DFT results

Compound  Symmetry  Case  Theory  Remark  Result  measured
Hg7S3Te4  R3m  -  Stillinger-Weber (force field)  -  bulk elastic modulus 50 GPa  -
perovskite YbKF3  -  -  r2SCAN meta-GGA  doubtful: two programs disagree under PBEsol  formation energy -4.0 eV per atom  -
L12 SnPt3  -  shear strain of +3.6% between the [110] and [001] directions  r2SCAN+SOC  -  calculated electronic band gap 0.0 eV  -
InPt6Mn  P4/mmm  shear strain of +5.4% between the [110] and [001] directions  r2SCAN meta-GGA  -  reflectivity R(λ = 589 nm) 60.55 %; RI at 589 nm 3.415; extinction coefficient κ (λ = 589 nm) 3.890; RI at 193 nm 1.620; extinction coefficient κ (λ = 193 nm) 1.761  -
Al8Fe4Hf  I4/mmm  pressure: 7.5 GPa  HSE06 hybrid DFT  -  calculated electronic band gap 0.0 eV  -
C17H10N5O8Se4  P-1  -  r2SCAN+D3(BJ)  without LO-TO splitting  highest Γ-point phonon frequency 3300 cm^-1  -
Al6Se5S  P3m1  -  HSE06+D3  -  a 3.703 Å; cell length c 24.97 Å; crystal density 3.296 g cm⁻³; mean distance to the closest neighbouring atom 2.417 Å; distance from aluminum to the closest atom in its first coordination shell 2.349 Å; maximum distance from Al to its first-shell neighbors 2.574 Å  -
Zn8SeTe7  Pmm2  shear strain of +3.6% between the [100] and [001] directions  HSE06 hybrid DFT  doubtful  extinction coefficient κ (λ = 193 nm) 2.234  -
rammelsbergite (NiAs2)  Pnnm  +2.25% biaxial strain in the (001) plane  DFT (PBEsol)  -  volume per atom 16 Å^3/atom  unstrained NiAs2 (Pnnm): volume = 16.29 Å³/atom (diffraction)
Zn5Hg3S7Se  P3m1  -  PET-MAD-S 1.6 (machine-learned potential)  -  volume per atom 22 Å^3/atom  -
VAs  I41md  -  WC  -  calculated electronic band gap 0.0 eV  VAs (Pnma): band gap = 0 eV (metallic, no gap)
BiSF  Pnma  -  BEEF-vdW  -  calculated min. direct gap 2.168 eV  -
NiZn2Cu3Na3O6  P31m  -  r2SCAN meta-GGA  -  volume per atom 12 Å^3/atom  -
YPd4Cu2Si  R-3m  +1.5% biaxial strain in the (0001) plane, other dimensions held  DFT (PBEsol)  -  calculated electronic band gap 0.0 eV  -
Ga3B5N7P  P3m1  -  DFT (PBEsol)  -  direction-averaged hole mass mh (harmonic mean) 0.348 m_e  -
beta-MoGe2  I4/mmm  under uniaxial strain of +1.6% in the [110] direction  DFT-LDA  -  electronic density of states near the Fermi level (within about 0.2 eV) 0.243 states/eV per atom; mean Fermi velocity ⟨vF⟩ 3.782 10⁵ m/s  -
TiCuO3  Pnma  -  PBEsol+DMFT  -  largest lasting magnetic moment of any d shell in the paramagnetic regime 0.950 μB; highest instantaneous on-site magnetic moment of the d electrons 0.985 μB  -
InSb  Cmcm  (100)-plane biaxial strain: +2%, cell clamped out of plane  LAK  -  electronic density of states near the Fermi level (within about 0.4 eV) 0.378 states/eV per atom  -
AgSbTe2  R-3m  -  OFR2  -  electronic density of states near the Fermi level (within about 0.2 eV) 0.254 states/eV per atom; mean Fermi velocity ⟨vF⟩ 6.387 10⁵ m/s; relative total energy (Cmmm phase taken as zero) -88.10 meV per atom  -
LaNi4Si  Cmmm  on the lattice of LaNi4Co  v2-sregTM  -  calculated electronic band gap 0.0 eV  -
TaOF2  P4/mmm  -  DFT-LDA  -  volume per atom 15 Å^3/atom  -
AlB2NSb2  P3m1  -  r2SCAN+SOC  -  electronic density of states near the Fermi level (within about 0.2 eV) 0.050 states/eV per atom  -
In3Al2P5  C2/m  -1.2% biaxial strain in the (001) plane  r2SCAN meta-GGA  -  maximum distance from Al to its first-shell neighbors 2.633 Å; lattice strain Δd/d0 of the (001) planes 0.930 %  -
TaCs2Cl6  P-3m1  -  MS-PBEl  -  electronic density of states near the Fermi level (within about 0.2 eV) 1.446 states/eV per atom  -
CuK5O2Te  P4/mmm  -  r2SCAN meta-GGA  -  volume per atom 29 Å^3/atom  -
AlNiPt2Co2  C2/m  under uniaxial strain of -3% in the [001] direction  DFT (PBEsol)  -  volume per atom 12 Å^3/atom  -
C5FeO5  C2/c  -  DFT-LDA  -  electron band mass 5.04 m_e  -
GaRb6BAs4  C2  -  HSE06 hybrid DFT  -  calculated min. direct gap 1.962 eV  -
GaCoSrO6  P-31c  -  WC  -  electronic density of states near the Fermi level (within about 0.4 eV) 0.575 states/eV per atom; spin polarisation near the Fermi level -90.38 %; maximum site-projected spin moment 1.379 μB  -
AuZr4AsO2  P-6m2  -  MACE-MPA-0 (machine-learned potential)  -  bulk elastic modulus 162 GPa  -
L12 GaFe3  -  under uniaxial strain of -0.75% in the [111] direction  optPBE-vdW  -  calculated electronic band gap 0.0 eV  -
AuIrBa2  R3m  (0001) in-plane biaxial strain of -2.4%  DFT (PBEsol)  -  volume per atom 36 Å^3/atom  -